According to revTPSS, cubic SrAu$_4$Ag (F$\bar{4}$3m, no. 216) (remark: doubtful) has a N(E) within ~0.2 eV of E$_F$ of 0.402 states/eV per atom.

At the SevenNet-0 (machine-learned potential) level, tetragonal Zn$_3$CoN (P4/mmm, no. 123) (-1% strain applied along the [001] axis) (remark: without LO-TO splitting) shows a highest Γ-point phonon frequency of 704 cm-1.

According to HLE17, tetragonal GaAl$_4$N$_2$P$_3$ (I$\bar{4}$m2, no. 119) (biaxially strained by -3.6% in the (001) plane, cell otherwise fixed) has a calculated E$_g$ of 0.32 eV.

According to WC, cubic SrPbF$_6$ (Fm$\bar{3}$m, no. 225) has a formation energy from the elements of -2.70 eV atom⁻¹.

According to HSE06 hybrid DFT, CO2 (C2) (-2% biaxial strain in the (001) plane) has a calculated E$_g$ of 10.15 eV.

According to DFT (PBEsol), rhombohedral CdAlPS (R3m, no. 160) has a lowest zone-center optical phonon frequency (negative if imaginary) of 67.97 cm-1, a direction-averaged optical dielectric constant of 7.226 and a directionally averaged long-wavelength refractive index of 2.688.

At the HSE12 level, Zn2LaAs2 (P-3m1) shows a N(E) within ~0.2 eV of E$_F$ of 0.291 states/eV per atom.

According to HSE06 hybrid DFT, cubic TaAlCo$_4$ (F$\bar{4}$3m, no. 216) has a calculated E$_g$ of 0.00 eV.

At the r2SCAN meta-GGA level, trigonal Mg$_2$Pd (P$\bar{3}$m1, no. 164) shows a volume of 17.3 A^3/atom.

According to r2SCAN meta-GGA, A15 Nb$_3$Ir has a volume of 17.1 A^3/atom. Experiment gives it a volume of 16.92 Å³/atom (diffraction).

According to MACE-MPA-0+D3(BJ) (machine-learned potential), NaAlHfPbO6 (R3) has a formation energy from the elements of -2.52 eV atom⁻¹.

According to DFT (PBEsol), orthorhombic Mn$_2$Fe$_2$HfZrSi$_4$ (C222, no. 21) (+1.8% [010]/[001] shear strain) (remark: without LO-TO splitting) has a highest Γ-point phonon frequency of 514 cm-1.